Calculated properties

| crystal | space group | case | method | volume [Å³/atom] | experimental value |
|---|---|---|---|---|---|
| Mg15CdO16 | P4/mmm, No. 123 | - | DFT-HSE06 | 9.6 | - |
| Sc2TeSe2 | Fddd, No. 70 | - | r²SCAN+rVV10 | 25.9 | - |
| Zr5CuSn3 | P63/mcm, No. 193 | - | DFT-r2SCAN | 21.1 | - |
| SrCu16Be7SnSi7Te32 | P-42m, No. 111 | - | r²SCANh | 26.0 | - |
| Ba4Sr3LaO8 | I4/mmm, No. 139 | - | r²SCAN+rVV10 | 19.0 | - |
| CsCuHfSe3 | P21/m, No. 11 | - | r²SCAN+rVV10 | 27.0 | - |
| IrVO4 | Cmcm | - | DFT-HSE06 | 12.3 | - |
| ScHf5C6 | C2/m | - | DFT-r2SCAN | 12.5 | - |
| Cu2TiO3 | P63/mmc, No. 194 | spin-unpolarized | DFT-HSE06 | 25.8 | - |
| SrMgTe2 | R-3m, No. 166 | - | DFT-r2SCAN | 31.7 | - |
| LaN4 | I41/amd, No. 141 | - | r²SCAN+rVV10 | 19.0 | - |
| LiBiO2(OH)2 | P1, No. 1 | - | r²SCAN+D4 | 10.4 | - |
| cubic BaSnO3 | Pm-3m | - | r²SCAN+rVV10 | 14.0 | volume 13.87 Å³/atom (diffraction) |
| GaCr8Te16 | R-3m, No. 166 | - | r²SCAN+rVV10 | 26.4 | - |
| AgAlSi2O6 | C2/c | - | DFT-HSE06 | 10.5 | - |
| Na2Sr4(O2)5 | P21/c | - | DFT-r2SCAN | 14.2 | - |